First-principles data

BiTaO4 (P-1), Sr substituting for Ta (site 1 of 2), 1 in 4 by WC (remark: doubtful: it includes the strain energy of another functional's geometry) => substitution energy 6.7 eV
tetragonal Cl₄Pa (#141), (001) slab, 5.6 Å thick by HSE06 => CBM depth below vacuum 4.1 eV
tetragonal Hf₂MgZr (#99), (110) slab, 8.8 Å thick by SCAN+rVV10 (remark: doubtful: it includes the strain energy of another functional's geometry) => surface energy γ 1.8 J/m^2
hexagonal Al₆RuSi₂ (#189), (10-10) slab, 5.8 Å thick by r²SCAN => mean distance to the closest neighbouring atom 2.507 Å, slab thickness between the outermost nuclei 4.162 Å, shortest interatomic distance d_min 2.467 Å
tetragonal Ni₄Zn (#87), (110) slab, 7.8 Å thick by HSE06 (remark: doubtful: the cells may be in different spin or electronic states, so their differences needn't come from the stated change) => vacuum work function 4.3 eV
rhombohedral Ba₂GePd (#160) by HISS => calculated electronic band gap 0.0 eV
YGa2 (P6/mmm) by SevenNet-0 (machine-learned potential) => shear modulus (VRH average) 21.08 GPa, isotropic Young's modulus in the Voigt–Reuss–Hill (VRH) scheme 57.90 GPa, C11 128.8 GPa, C12 84.49 GPa, C13 52.02 GPa, C33 84.73 GPa
BeCN₂, slab model of the (100) surface, ~9 Å thick, indexed on the ordered crystal's axes by PBEsol => CBM depth below vacuum 2.3 eV
triclinic Al₅Ti₂ (#2), neutral Al on the Ti site (Al(Ti)), 28 atoms/cell by r²SCAN => average outward relaxation of the first-neighbor shell around the defect 0.012 Å, max. displacement of host atoms 0.051 Å
monoclinic Ir₃Mg₂Zn₆ (#12) by HSE06 (remark: doubtful: it includes the strain energy of another functional's geometry) => heat of formation -0.3 eV per atom
GeZr₂, slab model of the (100) surface, thickness of about 8 Å, with substitution of the outermost Ge by Si by PBEsol => vacuum work function 3.6 eV
hexagonal Ni₂PtZn₃Zr₃ (#189) by HSE06 => mean density of states in a window of roughly ±0.2 eV centred on EF 0.536 states/eV per atom
NbW5Mo2 (C2/m), neutral Mo vacancy, 24-atom cell, from the pure elements by PBEsol => defect formation energy 3.8 eV
A15 AuTi₃ by PBEsol => a 5.038 Å; vs experiment: a = 5.096 Å (A15, X-ray diffraction)
orthorhombic Ni₃RuSi₈ (#69), Si-site As (As(Si)), 1 in every 16 substituted by r²SCAN => substitution energy 0.9 eV
trirutile-type Bi₂MgO₆, (001) slab, 14.7 Å thick by r²SCAN => calculated electronic band gap 0.5 eV; vs experiment: bulk Bi2MgO6 (P42/mnm): band gap 1.8 eV (powder, optical band gap)
orthorhombic SeSi (#36), 2D sheet, 2-layer-thick film by rVV10 => energy of cleavage 0.4 J/m^2
MoSi7C8 (I-4m2), B substituting for Si (site 1 of 2), 1 in 14 by PBEsol+DMFT => largest persistent d-electron local moment in the paramagnet 0.928 Bohr magnetons, largest instantaneous d-electron local moment 1.919 Bohr magnetons
rhombohedral Co₄Ga₃Mn (#166) by PBEsol => a 4.003 Å, cell length c 19.65 Å
tetragonal CCoLa₂Mg (#123) by rev-vdW-DF2 => mean density of states in a window of roughly ±0.4 eV centred on EF 0.708 states/eV per atom
Pb7S2Se2Te3 (C2/m) by HISS => calculated widest band gap in the vicinity of the Fermi level 1.042 eV, calculated E_gap (HOMO-LUMO) 1.042 eV
tetragonal CoCrV₂ (#123), (110) slab, 8.1 Å thick by r²SCAN (remark: doubtful) => mean distance to the closest neighbouring atom 2.440 Å, slab thickness between the outermost nuclei 6.290 Å, shortest interatomic distance d_min 2.351 Å
Fe₇Ni₃, slab model of the (100) surface, ~13 Å slab cut parallel to {110} of the cubic parent structure, with Ru occupying the outermost Fe sites by HSE06 => mean density of states in a window of roughly ±0.2 eV centred on EF 0.396 states/eV per atom, spin polarisation of the electronic states near the Fermi level -37.55 %, largest local spin magnetic moment μ_spin 3.201 Bohr magnetons
tetragonal CNNbTi (#109) by r²SCAN => cell volume per atom 10 A^3/atom